1. T′-CuLa2O4, Nb_{Cu} defect, site fraction 1/5: HSE06 density of states within about 0.4 eV of the Fermi level 0.141 states/eV per atom
2. Bi2IrLiO6 (R3), Sn_{Bi} defect (site 1 of 2), site fraction 1/8: PBEsol density of states within about 0.4 eV of the Fermi level 0.432 states/eV per atom
3. Bi2La6Zn (P-62m): PET-OMat-S (machine-learned potential) shear modulus (Hill average) 11.58 GPa, Young's modulus (Hill average) 31.57 GPa, elastic constant C11 49.74 GPa, elastic constant C12 28.54 GPa, elastic constant C13 35.66 GPa, elastic constant C33 45.20 GPa
4. Ba2MoNbO6 (Fm-3m), Cr_{Mo} defect, site fraction 1/4: r²SCAN density of states within about 0.4 eV of the Fermi level 0.109 states/eV per atom, spin polarisation near the Fermi level 20.59 %, net spin moment of the cell 11.73 μB, largest spin moment on one atom 2.579 μB
5. (1 0 0) KNa2O4V surface (I-42m), 5.7 Å thick film: vdW-DF-cx electron affinity 1.83 eV
6. Ca2Pd6Sb3 (P-62m), (10-10) surface, 19.7 Å film: r2SCAN+rVV10+SOC (remark: doubtful) density of states within about 0.2 eV of the Fermi level 0.352 states/eV per atom
7. ordered BaTe0.5Se0.5 (P4/mmm): RPA@r2SCAN energy of mixing from BaTe and BaSe in the Pm-3m structure 35.85 meV/atom
8. Ag3SF2 (Immm), (010) surface, 7.3 Å film: PET-MAD-S 1.6 (machine-learned potential) surface energy 0.47 J/m2
9. GeO8Ti2Zr (Cm), neutral Ti_{i} defect, 36 atoms per supercell: WC calculated widest gap near the Fermi level 1.617 eV, calculated gap between filled and empty levels 0.251 eV
10. SrCaAg2As2 (P-3m1), (11-20) surface, 11.1 Å film: r²SCAN ionization energy 3.84 eV
11. EuPt2 (Fd-3m): r²SCAN density of states within about 0.4 eV of the Fermi level 2.404 states/eV per atom, spin polarisation near the Fermi level 79.23 %, largest spin moment on one atom 6.896 μB; vs experiment: ordered moment 7 μB (single crystal, for Eu, magnetization)
12. Ta12V (R-3m): r²SCAN density of states within about 0.4 eV of the Fermi level 0.840 states/eV per atom